Calculated properties

DFT (r2SCAN) run on Li2TlICl2 (I-42m) finished: volume = 27.0 Å³/atom
PET-OMat-S (machine-learned potential) run on TaNbO5 (Pmc21) finished: volume = 18.2 Å³/atom
PET-MAD-S 1.6+D3(BJ) (machine-learned potential) run on HfGeN2O (Cc), -1.5% biaxial strain in the (001) plane finished: volume = 16.4 Å³/atom
DFT-PBEsol run on Ag4InGa5 (Cm) finished: volume = 18.9 Å³/atom
DFT (r2SCAN) run on Ag5SbSe4 (C2/m) finished: volume = 22.3 Å³/atom
DFT-PBEsol run on Mn2CoIn (F-43m), +2.4% biaxial strain in the (001) plane (remark: doubtful) finished: volume = 13.5 Å³/atom
rev-vdW-DF2 run on W2SSe2Te (P3m1) finished: volume = 21.1 Å³/atom
DFT (r2SCAN) run on Ba2YZrO6 (C2/m), at 10 GPa finished: volume = 14.8 Å³/atom
MACE-MPA-0+D3(BJ) (machine-learned potential) run on Zn2HgS2Te (I-4m2) finished: volume = 24.5 Å³/atom
r2SCAN+D3(BJ) run on InTeF (P-1) finished: volume = 25.4 Å³/atom
GAM run on Al6C3N2 (R-3m) finished: volume = 11.2 Å³/atom; vs expt.: volume 11.08 Å³/atom (diffraction)
DFT-PBEsol run on BaCr2O5 (Pmmn) finished: volume = 13.8 Å³/atom